{"compound": "Zr4AgAuN2", "space_group": "Amm2", "method": "r2SCAN meta-GGA", "unscreened Drude plasma energy [eV]": 3.10, "unscreened plasma energy (minimum over polarisation directions) [eV]": 2.56, "lowest plasmon energy [eV]": 14.63, "localised surface plasmon Q factor (−ε_1/ε_2) for 633 nm light": 0.14, "solar absorptance at zero transmittance [%]": 44, "VLT (10 nm film) [%]": 26}
{"compound": "Pr(HPO3)(H2PO2)·2H2O", "space_group": "P212121", "method": "r²SCAN+rVV10", "volume per atom [A^3/atom]": 11.1, "expt.": "volume = 11.59 Å³/atom (diffraction)"}
{"compound": "ordered LaGa1.5Al2.5", "space_group": "P-4m2", "method": "r2SCAN meta-GGA", "C11 [GPa]": 97.4, "C12 [GPa]": 55.5, "C13 [GPa]": 62.3, "C33 [GPa]": 112, "C44 [GPa]": 31.8, "C66 [GPa]": 45.9}
{"compound": "CsVO2(SeO3)", "space_group": "P21", "method": "r2SCAN meta-GGA", "d_NN(V–O) [Å]": 1.62, "d_NN(Se–O) [Å]": 1.69, "d_NN(Cs–O) [Å]": 3.05}
{"compound": "GdO(OH)", "space_group": "P21/m", "method": "HSE06 hybrid DFT", "calculated VBM–CBM gap [eV]": 5.50}
{"compound": "C7H8N4", "space_group": "P21212", "method": "r²SCAN+rVV10", "electron effective mass along the a axis [m0]": 1.6, "electron mass parallel to the b-axis [m0]": 1.9, "electron effective mass along [001] [m0]": 2.4}
{"compound": "Hg2CdZnS4", "space_group": "I-42m", "method": "r²SCAN shifted to the HSE06 gap", "calculated E_onset − E_g [eV]": 0.03, "direct-transition absorption onset at α = 10 × 10⁴ cm⁻¹ [eV]": 2.67, "direct contribution to the absorption coefficient at 589 nm [per μm]": 6.8, "maximum theoretical PV efficiency for a 0.5-micrometer-thick absorber (direct absorption only) [%]": 31.9}
{"compound": "Fe2Si3", "space_group": "Pbcn", "method": "r2SCAN meta-GGA", "E_hull [meV atom⁻¹]": 80, "cohesive energy of the solid [eV/atom]": 4.87, "ρ [g/cc]": 5.58}
{"compound": "CuNpO2(TeO3)2", "space_group": "P-1", "method": "r²SCAN+rVV10 shifted to the HSE06 gap", "long-wavelength index of refraction": 2.17, "ε_∞": 4.72, "589 nm refractive index": 2.27, "long-wavelength Δn": 0.293, "birefringence at 589 nm": 0.331, "V_d": 15}
{"compound": "BaMgSn", "space_group": "Pnma", "method": "r2SCAN meta-GGA", "incompressibility [GPa]": 34}
{"compound": "Rb2TaBr5Cl", "space_group": "I4mm", "method": "r²SCAN+rVV10", "E_hull [meV atom⁻¹]": 0.0, "cohesive energy of the solid [eV/atom]": 3.67, "ρ [g/cc]": 4.61, "ΔE_f with SOC [eV/atom]": -1.591}
{"compound": "C7H9NO2", "space_group": "P-1", "method": "r²SCAN+rVV10", "electron mass 3° off the c-axis [m0]": 2.1, "electron m* at 6° relative to [1−10] [m0]": 16}
{"compound": "RbNaZrBr6", "space_group": "P-31c", "method": "r²SCAN+rVV10", "principal component of the electric field gradient at the rubidium site [×10²¹ V/m²]": -0.32, "asymmetry parameter of the electric field gradient at Rb": 0.00, "unsigned quadrupole coupling constant (QCC) of Rb [MHz]": 1.03, "highest ν_NQR(Rb) [MHz]": 0.517, "principal component of the electric field gradient at the sodium site [×10²¹ V/m²]": 0.14, "asymmetry parameter of the electric field gradient at Na": 0.00}
{"compound": "Gd2Sc2Ga2O", "space_group": "I4/mmm", "method": "r2SCAN meta-GGA", "DOS at the Fermi level [per eV per atom]": 0.34}
{"compound": "Mg3Ag12Al", "space_group": "P4/mmm", "method": "r2SCAN meta-GGA", "principal component of the electric field gradient at the aluminum site [×10²¹ V/m²]": -0.31, "asymmetry parameter of the electric field gradient at Al": 0.00, "unsigned quadrupole coupling constant (QCC) of Al [MHz]": 1.09, "highest ν_NQR(Al) [MHz]": 0.327}
{"compound": "SrAu3In4", "space_group": "P4/mmm", "method": "r2SCAN meta-GGA", "shear modulus [GPa]": 22.5, "Young's modulus of elasticity [GPa]": 61.0, "Poisson's ratio σ": 0.35, "ρ [g/cc]": 9.68, "K [GPa]": 69.6, "elastic anisotropy (universal index)": 0.16}